Calculations on CsFeBO3 (space group P212121, #19) with PBE+U yield a unit-cell parameter a of 7.286 Å, a b-axis lattice constant of 7.294 Å and a lattice parameter c of 7.319 Å.

With MACE-MPA-0 (machine-learned potential), we obtain for NaSrIn3P4 (space group P-43m, #215) a formation energy per atom of -0.31 eV per atom.

Calculations on L10 NiFe (space group P4/mmm, #123) with GGA-PBE yield an electronic density of states near the Fermi level (within about 0.2 eV) of 0.638 states/eV per atom, a mean Fermi velocity ⟨v_F⟩ of 4.685 10⁵ m/s, a spin polarization around the Fermi energy of -44.29 %, a largest atomic spin magnetic moment of 2.633 Bohr magnetons and a ΔE (vs. P4mm phase) of -32.91 meV/atom. As measured, Fe0.5Ni0.5 (alloy, Fm-3m) has an ordered moment of 2.6 μB (for Fe, neutron diffraction and magnetometry).

Calculations on LiPtAl2 (space group Fm-3m, #225) with GGA-PBEsol (remark: without LO-TO splitting) yield a maximum zone-center phonon frequency (no LO-TO splitting) of 431 cm^-1.

With rigid-ion Morse (force field), we obtain for Ba3SnTi2O9 (space group P4/mmm, #123) (P = 8 GPa) a volume of 12.7 Å³/atom.

With r²SCAN+D3(BJ), we obtain for Mo4Se5Te3 (space group Pm, #6) a formation energy per atom of -0.57 eV per atom.

Calculations on ZrWSi4 (space group F222, #22) with MACE-MPA-0 (machine-learned potential) yield a G_H of 107.4 GPa, an aggregate Young's modulus Y (VRH) of 267.5 GPa, a Poisson's ratio ν_H in the Hill approximation of 0.246, a polycrystalline longitudinal sound velocity of 6.659 km/s, a shear sound speed (polycrystalline) of 3.866 km/s and a Debye temperature from elastic constants of 518.7 K.

Calculations on MnAlF5 (space group Cmcm, #63) (AFM, alternating (001) planes) with GGA-PBEsol yield a total magnetic moment per atom of 0.00 Bohr magnetons per atom.

Calculations on MgLu2Al (space group Fm-3m, #225) with GGA-PBEsol yield a bulk modulus of 63 GPa.

With GGA-PBEsol, we obtain for Ge2FeTaO6 (space group P4/mmm, #123) a calculated density of 6.847 g cm⁻³, an average nearest-neighbor distance ⟨d_NN⟩ of 2.019 Å, a unit-cell parameter a of 3.889 Å, a lattice parameter c of 7.667 Å and a mean distance between the germanium site and the 12 closest atoms of 2.751 Å.

Calculations on Al2Zr2O7 (space group C2/m, #12) with MACE-MPA-0 (machine-learned potential) yield a volume of 13.1 Å³/atom.

With LDA, we obtain for fluorite TiO2 (space group Fm-3m) a volume of 8.9 Å³/atom. When TiO2 (P42/mnm) is measured, the volume is 10.41 Å³/atom (diffraction).